Formula, Space group, System, lab value, Functional, Result
Mg3Y6Cu2Ni, Cmmm, +0.5% biaxial strain in the (010) plane, -, r2SCAN, a-axis length 4.944 Å; cell parameter along the b axis 14.68 Å; c lattice constant 8.019 Å; crystallographic density Dx 4.519 g/cm³; average nearest-neighbor distance 3.047 Å; d_min(Ni–first shell) 2.918 Å
ZrSnO₄, I4̄m2, -, -, r2SCAN, a-axis length 3.973 Å; c lattice constant 10.73 Å; crystallographic density Dx 5.369 g/cm³; average nearest-neighbor distance 2.060 Å
Sr4SbBiO, I4mm, -, -, r2SCAN, a-axis length 4.987 Å; c lattice constant 17.66 Å; crystallographic density Dx 5.272 g/cm³; average nearest-neighbor distance 2.883 Å
HfV₂Mn, Immm, -, -, r2SCAN, a-axis length 3.022 Å; cell parameter along the b axis 4.331 Å; c lattice constant 8.850 Å; crystallographic density Dx 9.614 g/cm³; average nearest-neighbor distance 2.552 Å; average bond length from Hf to its 14 closest atoms 2.844 Å
ZrTiSnSe₆, P3m1, +0.5% uniaxial deformation along [0001], -, HSE06+D3, a-axis length 3.716 Å; c lattice constant 18.90 Å; crystallographic density Dx 5.375 g/cm³; average nearest-neighbor distance 2.642 Å; d_min(Se–first shell) 2.582 Å; longest Se bond length in the first coordination shell 2.673 Å
SnSi₂, I4̄m2, ε_biax = -2% in the (001) plane, -, r2SCAN, a-axis length 4.025 Å; c lattice constant 17.79 Å; crystallographic density Dx 4.030 g/cm³; average nearest-neighbor distance 2.472 Å; d_min(Si–first shell) 2.395 Å; longest Si bond length in the first coordination shell 2.561 Å
Ba₃Hf₂ZrO₉, P3̄m1, -, -, HSE06, a-axis length 5.912 Å; c lattice constant 7.241 Å; crystallographic density Dx 7.607 g/cm³; average nearest-neighbor distance 2.262 Å
MgHg₂Te₃, Imm2, at 4 gigapascals, -, HSE06, a-axis length 4.519 Å; cell parameter along the b axis 13.46 Å; c lattice constant 6.310 Å; crystallographic density Dx 6.993 g/cm³; average nearest-neighbor distance 2.729 Å; d_min(Hg–first shell) 2.763 Å
Te₃SeO₈, C2, at 8 gigapascals, -, HSE06, a-axis length 6.460 Å; cell parameter along the b axis 6.579 Å; c lattice constant 7.310 Å; crystallographic density Dx 6.308 g/cm³; average nearest-neighbor distance 1.832 Å; d_min(Se–first shell) 1.683 Å
TiRh₂Pd, P4/mmm, -, -, r2SCAN, a-axis length 3.882 Å; c lattice constant 3.763 Å; crystallographic density Dx 10.55 g/cm³; average nearest-neighbor distance 2.703 Å
Ti3Ir2In3, P-62m, -, -, r2SCAN, a-axis length 7.338 Å; c lattice constant 3.029 Å; crystallographic density Dx 10.26 g/cm³; average nearest-neighbor distance 2.748 Å
Ag3TeSe3Br, R3m, -, -, r2SCAN, a-axis length 8.164 Å; c lattice constant 11.90 Å; crystallographic density Dx 5.569 g/cm³; average nearest-neighbor distance 2.604 Å; average bond length from Ag to its 4 closest atoms 2.683 Å
Mn4GaAl, Cmmm, -3.6% biaxial strain in the (001) plane, -, r2SCAN, a-axis length 3.786 Å; cell parameter along the b axis 8.496 Å; c lattice constant 4.020 Å; crystallographic density Dx 8.127 g/cm³; average nearest-neighbor distance 2.316 Å; d_min(Ga–first shell) 2.416 Å
SiO2, Ama2, -, SiO2 (phase not stated): density = 2.65 g/cm³ (crystalline), r2SCAN, a-axis length 8.310 Å; cell parameter along the b axis 8.811 Å; c lattice constant 4.993 Å; crystallographic density Dx 2.183 g/cm³; average nearest-neighbor distance 1.611 Å
GaBP₂, P4̄m2, +1% uniaxial deformation along [001], -, r2SCAN, a-axis length 3.480 Å; c lattice constant 5.195 Å; crystallographic density Dx 3.761 g/cm³; average nearest-neighbor distance 2.116 Å; d_min(Ga–first shell) 2.299 Å; longest Ga bond length in the first coordination shell 2.299 Å
ScAlN₂, Pmc2₁, +0.75% uniaxial deformation along [010], -, PBEsol, a-axis length 3.399 Å; c lattice constant 4.467 Å; crystallographic density Dx 3.556 g/cm³; average nearest-neighbor distance 1.941 Å; d_min(Al–first shell) 1.875 Å; longest Al bond length in the first coordination shell 1.987 Å
C₂HgN₂, I4̄2d, at 1 gigapascals, "C2HgN2 (I-42d) at ambient pressure: density = 4 g/cm³; C2HgN2 (I-42d) at ambient pressure: a = 9.692, c = 8.902 Å (diffraction)", r2SCAN+D3(BJ), a-axis length 9.361 Å; c lattice constant 8.507 Å; crystallographic density Dx 4.502 g/cm³; average nearest-neighbor distance 1.329 Å; d_min(Hg–first shell) 2.026 Å; longest Hg bond length in the first coordination shell 2.026 Å
TiRhCu2Al8, P422, -, -, r2SCAN, a-axis length 6.196 Å; c lattice constant 4.834 Å; crystallographic density Dx 4.418 g/cm³; average nearest-neighbor distance 2.499 Å
La₂Ni₂GeSi, P6̄m2, -, -, PBEsol, a-axis length 4.053 Å; c lattice constant 8.524 Å; crystallographic density Dx 6.792 g/cm³; average nearest-neighbor distance 2.610 Å
α-quartz germanium dioxide, -, -0.8% uniaxial deformation along [11̄00], "unstrained GeO2 (alpha-quartz type, P3221): a = 4.987, c = 5.652 Å (300 K, diffraction); unstrained GeO2 (α-quartz type, P3121): density = 4.228 g/cm³ (298 K)", r2SCAN, a-axis length 4.962 Å; c lattice constant 5.682 Å; crystallographic density Dx 4.281 g/cm³; average nearest-neighbor distance 1.742 Å; d_min(O–first shell) 1.742 Å; longest O bond length in the first coordination shell 1.749 Å
CuIn, P6₃/mmc, -3% uniaxial deformation along [11̄00], -, r2SCAN, a-axis length 4.107 Å; crystallographic density Dx 8.006 g/cm³; average nearest-neighbor distance 2.583 Å; longest Cu bond length in the first coordination shell 2.705 Å; mean ε_trans 1.272 %
Al₃B₂As₅, Imm2, ε_biax = -3% in the (100) plane, -, HSE06, a-axis length 3.778 Å; cell parameter along the b axis 18.13 Å; c lattice constant 5.274 Å; crystallographic density Dx 4.388 g/cm³; average nearest-neighbor distance 2.176 Å; d_min(As–first shell) 2.044 Å
Ga₈P₇As, P3m1, -, -, r2SCAN, a-axis length 3.861 Å; c lattice constant 25.47 Å; crystallographic density Dx 4.290 g/cm³; average nearest-neighbor distance 2.367 Å
NiCuAl₂, Fm3̄m, -, -, r2SCAN, a-axis length 5.809 Å; crystallographic density Dx 5.970 g/cm³; average nearest-neighbor distance 2.515 Å